We ran DFT (r2SCAN) on A15 V₃Si (Pm3̄n, cubic) (+1% equibiaxial strain in (001)) and found that its volume per atom is 13 A^3/atom. In experiments on unstrained V3Si (Pm-3n), the volume is 13.03 Å³/atom (diffraction).
When GeSiO4 (C2) (+2.4% uniaxial strain along [100]) is calculated with SevenNet-l3i5 (machine-learned potential), the volume per atom is 17 A^3/atom.
When TaP (I4₁md, tetragonal) (uniaxial [100] strain of -1.5%) is calculated with DFT (PBEsol), the volume per atom is 15 A^3/atom.
We ran r2SCAN+rVV10 on GaBAsBi (R3m, rhombohedral) and found that its volume per atom is 21 A^3/atom.
We ran PBE+D3(BJ) on InGaPSb (R3m, rhombohedral) and found that its volume per atom is 28 A^3/atom.
When SiPt (I4̄m2, tetragonal) is calculated with PET-OMAD-S (machine-learned potential), the volume per atom is 15 A^3/atom. Experimentally, SiPt (Pnma) has a volume of 14.79 Å³/atom (diffraction).
When Nb2TiVS8 (Cm) is calculated with PET-OMat-S (machine-learned potential), the volume per atom is 22 A^3/atom.
When RhIn₃ (P4₂/mnm, tetragonal) is calculated with DFT (PBEsol), the volume per atom is 22 A^3/atom.
We ran DFT (PBE) on α-Fe and found that its volume per atom is 11 A^3/atom. In experiments on it, the volume is 11.64 Å³/atom (10 K, diffraction).
We ran DFT (PBEsol) on VHfCN (P4/mmm, tetragonal) and found that its volume per atom is 10 A^3/atom.
We ran DFT (PBEsol) on NbO₂ (I4₁/amd, tetragonal) and found that its volume per atom is 12 A^3/atom. In experiments on NbO2 (I41/a), the volume is 11.59 Å³/atom (diffraction).
When NbVCo (Amm2, orthorhombic) is calculated with DFT (PBE), the volume per atom is 14 A^3/atom.
We ran MACE-MPA-0+D3(BJ) (machine-learned potential) on Zn2PCl (P3m1) and found that its volume per atom is 22 A^3/atom.
We ran DFT (PBEsol) on CoPt₂Ni (Cmmm, orthorhombic) (+0.75% equibiaxial strain in (100)) (remark: not the ground state) and found that its volume per atom is 13 A^3/atom.
When 2H-WTe₂ is calculated with optB88-vdW, the volume per atom is 27 A^3/atom.
We ran DFT (PBE) on Ba2LaNbO6 (C2/m) (-1.2% biaxial strain in the (001) plane) and found that its volume per atom is 16 A^3/atom. In the lab, unstrained Ba2LaNbO6 (C2/m) shows a volume of 16.10 Å³/atom (diffraction).
We ran EAM (force field) on Ti3Mo3Co7 (R3m) (-1.5% biaxial strain in the (11-20) plane) and found that its volume per atom is 13 A^3/atom.
When Ga₂AlP₃ (P3m1, trigonal) (uniaxial [11̄00] strain of -1.2%) is calculated with GFN1-xTB (tight binding), the volume per atom is 22 A^3/atom.
When TiTaNbCo₉ (Amm2, orthorhombic) (uniaxial [100] strain of -1%) is calculated with SevenNet-0 (machine-learned potential), the volume per atom is 12 A^3/atom.
We ran rev-vdW-DF2 on AlB₃N₂As₂ (Pmm2, orthorhombic) and found that its volume per atom is 14 A^3/atom.
When Ba₂BiTaO₆ (P4/mmm, tetragonal) is calculated with DFT (PBEsol), the volume per atom is 16 A^3/atom.
When NaCl-type SnSb is calculated with DFT (PBE), the volume per atom is 30 A^3/atom. Experiment gives it a volume of 28.79 Å³/atom (diffraction).
When tetrataenite (NiFe) (P = 10 GPa) is calculated with SevenNet-l3i5 (machine-learned potential), the volume per atom is 11 A^3/atom. When NiFe (P4/mmm) at ambient pressure is measured, the volume is 11.49 Å³/atom (diffraction).
When TaNbO₅ (P2₁/m, monoclinic) is calculated with PET-OMAD-S (machine-learned potential), the volume per atom is 14 A^3/atom.